Calculated properties

Calculations on Sr₂AuCuP₂ (space group P6̄m2) (constrained to the Sr₂NiCuP₂ lattice) with HSE yield a compression modulus of 105 GPa.
Calculations on Co₂Pt₂Ni₃Al₇ (space group P4/mmm) (constrained to the Ir₂Pt₂Ni₃Al₇ lattice) with GGA-PBEsol yield a compression modulus of 149 GPa.
Calculations on IrCo5Pt2 (space group Amm2) with MACE-MPA-0 (machine-learned potential) yield a compression modulus of 236 GPa.
With AFQMC, we obtain for SrS (space group Pm3̄m) (pressure: 3 GPa) a compression modulus of 77 GPa. Measurements on SrS (Fm-3m) at ambient pressure find a bulk modulus of 58 GPa (powder).
With PET-OMat-S (machine-learned potential), we obtain for WPd₄ (space group R3̄m) a compression modulus of 185 GPa.
With MACE-MPA-0 (machine-learned potential), we obtain for TiBi2ScO6 (space group R3) (on the lattice of TiBi2FeO6) a compression modulus of 101 GPa.
Calculations on LuCu₆N₈ (space group Fm3̄m) with GGA-PBEsol yield a compression modulus of 149 GPa.
With GGA-PBEsol, we obtain for RbAg₂TlSe₂ (space group P3̄m1) a compression modulus of 36 GPa.
Calculations on HfFeRhAl (space group F-43m) with r²SCAN yield a compression modulus of 203 GPa.
Calculations on SnSSe (space group P63mc) with DFT-LDA (remark: doubtful: it relaxed to a cell whose proportions differ from the given one's by over 8%) yield a compression modulus of 50 GPa.
Calculations on TiNb₃Co₈ (space group P3m1) with PET-OMat-S (machine-learned potential) yield a compression modulus of 193 GPa.
Calculations on MoP₂ (space group C2/m) with HSE yield a compression modulus of 204 GPa. Experimentally, MoP2 (Cmc21) has a bulk modulus of 238 GPa (equation-of-state fit to compression data).
Calculations on LiYbTe₂ (space group R3̄m) with BEEF-vdW yield a compression modulus of 34 GPa.
With r²SCAN, we obtain for MgErCu2 (space group Fm-3m) (remark: not the ground state) a compression modulus of 75 GPa.
With MACE-MPA-0 (machine-learned potential), we obtain for CaAu₃Ga (space group I4mm) a compression modulus of 69 GPa.
With PET-OMat-S (machine-learned potential), we obtain for IrCu₇ (space group P4/mmm) a compression modulus of 161 GPa.